Calculated properties

Formula & Space group & Case & Theory & Computed electronic band gap [eV] & measured \\
\hline
tetragonal CaAlIn$_5$ & P4/mmm & - & DFT (PBEsol) & 0.00 & - \\
orthorhombic CsTlGeCl$_5$Br & Imm2 & - & DFT-LDA & 1.18 & - \\
trigonal TiV$_2$CN$_2$ & P3m1 & on the lattice of TiW2CN2 & HSE06 hybrid DFT & 0.00 & - \\
Hf2SSe2Te & P3m1 & - & HSE12s & 0.00 & - \\
tetragonal Sc$_2$BiSbSe$_2$ & P4mm & - & HSE06 hybrid DFT & 0.00 & - \\
tetragonal WPtAl & P4/nmm & - & LAK & 0.00 & - \\
cubic Cu$_4$AlSn & F$\bar{4}$3m & - & HSE06 hybrid DFT & 0.00 & - \\
VCrC & P3m1 & - & HSE06 hybrid DFT & 0.00 & - \\
CsYS2 & P63/mmc & - & DD-RSH-CAM & 3.81 & - \\
WMoO4 & Cmmm & -0.75% uniaxial strain along [001] & DFT-LDA & 0.00 & - \\
cubic CoNi$_3$Si$_8$ & Pm$\bar{3}$m & -2.25% uniaxial strain along [110] & r2SCAN meta-GGA & 0.00 & - \\
SrRu2S4O2 & C2 & +1% biaxial strain in the (001) plane & DFT (PBEsol) & 0.00 & - \\
tetragonal AlRu$_2$B$_2$ & P4/mbm & - & AM05 & 0.00 & - \\
cubic perovskite BaZrO$_3$ & - & +2% uniaxial strain along [001] & QSGW & 5.53 & unstrained BaZrO3 (cubic perovskite, Pm-3m): band gap = 4.8 eV (powder, UV-visible spectroscopy) \\
tetragonal CaMo$_2$O$_4$ & I4$_1$/amd & +3.6% uniaxial strain along [100], other dimensions held & SOGGA11 & 0.00 & - \\
tetragonal RbMgH$_2$F & P4/mmm & +1.5% uniaxial strain along [110] & DD-RSH-CAM & 5.45 & - \\
Sr6S5 & C2/m & on the lattice of Ca6S5 & HISS & 0.50 & - \\
WGe5C6 & C222 & at 12 GPa & HSE06 hybrid DFT & 0.00 & - \\
tetragonal ordered GeAs$_{0.5}$P$_{0.5}$ & I4$_1$md & - & HSE06 hybrid DFT & 0.00 & - \\
L12 TaAl$_3$ & - & - & HISS+SOC & 0.00 & TaAl3 (I4/mmm): band gap = 0 eV (metallic, no gap) \\
trigonal TiPt$_2$Se$_6$ & P$\bar{3}$m1 & at 6 GPa & MS-B86bl & 0.00 & - \\
orthorhombic Ta$_3$Ag$_2$ & Fmmm & - & SOGGA & 0.00 & - \\
MgMoN2 & P63/mmc & +1.6% biaxial strain in the (11-20) plane & HSE03 & 1.16 & - \\
rhombohedral Nb$_2$AlC & R$\bar{3}$m & -1.5% biaxial strain in the (0001) plane & HSE06 hybrid DFT & 0.00 & unstrained Nb2AlC (P63/mmc): band gap = 0 eV (a metal, no gap) \\
α-Ga$_2$O$_3$ & - & +4.5% uniaxial strain along [1-100], other dimensions held & DFT (PBEsol) & 2.17 & unstrained Ga2O3 (α, corundum, R-3c): band gap = 5.1 eV \\
trigonal ScGa$_4$AlP$_6$ & P3m1 & - & DFT (PBEsol) & 0.97 & - \\
full-Heusler NbFe2Al & Fm-3m & +2% biaxial strain in the (110) plane & LC-ωPBE & 5.35 & - \\
tetragonal KRbRuS$_2$Cl$_4$ & I$\bar{4}$m2 & - & B3LYP & 1.71 & - \\
Be2Sn2PAs3 & C2 & +3% biaxial strain in the (001) plane, other dimensions held & HSE06 hybrid DFT & 1.35 & - \\
CsLuTeSe & R3m & - & HSE06 hybrid DFT & 2.10 & - \\
rhombohedral Sc$_2$GeSe & R$\bar{3}$m & +2.25% shear strain between [0001] and [1-100] & HISS & 0.00 & - \\
orthorhombic K$_2$AgF$_3$ & Immm & - & DD-r²SCANH & 6.98 & - \\